DFT results

At the CHGNet 0.3.0 (machine-learned potential) level, GeFe2O4 in Fd-3m, cubic shows a volume of 11.1 Å3/atom. Experiment gives it a volume of 10.63 Å³/atom (diffraction).